First-principles data

- orthorhombic Cd4MnSe2Te3 (#44): r2SCAN0 (remark: not the ground state) V/N 31.8 Å³ per atom
- Cu2ZnSnS4 (I-42m), +2.25% uniaxial strain along [100]: r2SCANh V/N 19.9 Å³ per atom [experiment: unstrained Cu2ZnSnS4 (I-4): volume 20.02 Å³/atom (293 K, diffraction)]
- orthorhombic Mo2AlNi (#65): DFT-LDA V/N 13.6 Å³ per atom
- rhombohedral SrAg6F8 (#148), -3% [1-100] uniaxial strain: PET-MAD-S 1.6 (machine-learned potential) V/N 15.5 Å³ per atom
- monoclinic Na2CaHfTe4 (#10), (001) in-plane biaxial strain of -2.4%: hybrid DFT (HSE06) V/N 29.7 Å³ per atom
- tetragonal Mn2Co4Al3In3 (#139): DFT (r2SCAN) (remark: doubtful: two programs disagree under PBEsol) V/N 14.3 Å³ per atom
- Ti2B (R-3m): hybrid DFT (HSE06) V/N 14.0 Å³ per atom
- cubic MgPd2Sn (#225): BEEF-vdW V/N 17.5 Å³ per atom
- rhombohedral Mg3ZnO4 (#166), -1% [0001] uniaxial strain: DFT (PBEsol) V/N 9.4 Å³ per atom
- CaMgTe2 (P4/mmm): DFT (r2SCAN) V/N 29.7 Å³ per atom
- monoclinic YInGe2O7 (#5): DFT (PBEsol) V/N 13.4 Å³ per atom
- WZ AlAs, pressure: 4 GPa: GFN1-xTB (tight binding) V/N 20.6 Å³ per atom [experiment: AlAs (F-43m) at ambient pressure: volume 22.67 Å³/atom (diffraction)]
- Sc6As3TeSe2 (C2/m): r2SCAN+D3(BJ)-ATM+SOC V/N 21.0 Å³ per atom
- cubic Li3N (#221): DFT (r2SCAN) V/N 14.4 Å³ per atom [experiment: Li3N (P6/mmm): volume 11.36 Å³/atom (diffraction)]
- MgZnHg4Se4Te2 (Cm), at 4 GPa: DFT (r2SCAN) V/N 27.6 Å³ per atom
- cubic TiCu3 (#221): SevenNet-0 (machine-learned potential) V/N 12.6 Å³ per atom
- trigonal Pb4Cd2Se5Te (#164): PET-MAD-S 1.6 (machine-learned potential) V/N 28.2 Å³ per atom
- monoclinic Hf2PtS4Se2 (#12): rVV10 V/N 22.8 Å³ per atom
- LaZnAuAg (R3m): SevenNet-l3i5 (machine-learned potential) V/N 22.6 Å³ per atom
- orthorhombic MgZn3S2Se2 (#38): DFT-LDA V/N 20.8 Å³ per atom
- rhombohedral ZnMg3S3Se (#160), (11-20) in-plane biaxial strain of +1.5%: SevenNet-l3i5+D3(BJ) (machine-learned potential) V/N 22.7 Å³ per atom
- monoclinic Hg3BiClI2 (#6): DFT (PBEsol) V/N 36.3 Å³ per atom
- tetragonal LaZn4 (#139): HSE12 V/N 19.5 Å³ per atom [experiment: LaZn4 (Cmcm): volume 20.01 Å³/atom (296 K, diffraction)]
- Sr2CuRuFe2Si4 (C222): hybrid DFT (HSE06) (remark: doubtful) V/N 17.9 Å³ per atom